DFT results

Within DFT-r2SCAN, Ag2F8InSr [No. 2] (remark: has imaginary modes; without LO-TO splitting) is found to have a highest Γ-point phonon frequency of 459 1/cm.
As measured, HLiO (P4/nmm) has a highest zone-centre phonon of 3678 cm⁻¹ (powder, infrared absorption). Within r²SCAN+rVV10, HLiO [No. 129] (remark: without LO-TO splitting) is found to have a highest Γ-point phonon frequency of 3835 1/cm.
F4NaTi [No. 60] was studied in r²SCAN+U (remark: without LO-TO splitting), where its highest Γ-point phonon frequency equals 676 1/cm.
Within r²SCAN+rVV10, F3N2Pd [No. 12] (remark: without LO-TO splitting) is found to have a highest Γ-point phonon frequency of 2405 1/cm.